[GFN1-xTB (tight binding)] SnSi7C8 in Cm (remark: doubtful): effective mass of electrons = 0.42 m_e
[LDA] Si3GeN4SeO in P1: effective mass of electrons = 0.69 m_e
[MS2] GeC, 2D form, uniaxially strained by +1.6% along a shortest lattice vector: conduction band minimum below the vacuum level = 2.7 eV
[GGA-PBEsol] MgZnO2 in R3m: calculated band gap = 1.4 eV [expt.: MgZnO2 (alloy, P63mc): band gap 4.5 eV (film)]